Simulation summary

* Lu (space group P63/mmc): WC theoretical electronic band gap 0.00 eV; vs experiment: band gap = 0 eV (a metal, no gap)
* SnSe (tin selenide) (space group P2₁/m): LDA theoretical electronic band gap 0.23 eV; vs experiment: SnSe (phase not stated): band gap = 0.9 eV (indirect, bulk)
* Co6NiPt (space group P4/mmm), 1 + 1 superlattice: HSE06 theoretical electronic band gap 0.00 eV
* A15 Nb₃Pt (space group Pm3̄n): HSE06 theoretical electronic band gap 0.00 eV; vs experiment: band gap = 0 eV (A15, a metal, no gap)